Simulation summary

formula	symmetry	case	theory	remark	highest zone-center phonon frequency [cm-1]	lab value
Si4C3Ge	Pmm2	at 12 GPa	HSE06	without LO-TO splitting	891	-
Al2In5P4As3	R3m	under biaxial strain of +2.4% in the (0001) plane	PBEsol	without LO-TO splitting	423	-
Mg2HgBeSe4	R3m	-	r2SCAN	without LO-TO splitting	519	-
Sr2CuAgP2	P-6m2	-	PBEsol	without LO-TO splitting	293	-
Ag4Co	I4/m	-	SevenNet-l3i5 (machine-learned potential)	without LO-TO splitting	186	-
Bi2LaO4Br	P4/mmm	uniaxial [100] strain of -0.8%	PBEsol	without LO-TO splitting	502	-
Ga5NP3As	Imm2	-	r2SCAN	without LO-TO splitting	465	-
GaLiSeS	I212121	under biaxial strain of -0.75% in the (001) plane	HSE06	without LO-TO splitting	363	-
Zn4SSeTe2	Cm	uniaxial [010] strain of +1.5%	Stillinger-Weber (force field)	without LO-TO splitting	405	-
VSrNO2	Ima2	-	PET-OMAD-S (machine-learned potential)	doubtful: it relaxed to a cell whose proportions differ from the given one's by over 8%; without LO-TO splitting	872	-
B3 BeTe	-	shear strain of +1.12% between the [110] and [001] directions	r2SCAN	without LO-TO splitting	460	BeTe (F-43m): highest zone-centre phonon 461 cm⁻¹ (film, Raman scattering)
InCu4Lu	F-43m	-	PET-OMat-S (machine-learned potential)	without LO-TO splitting	272	-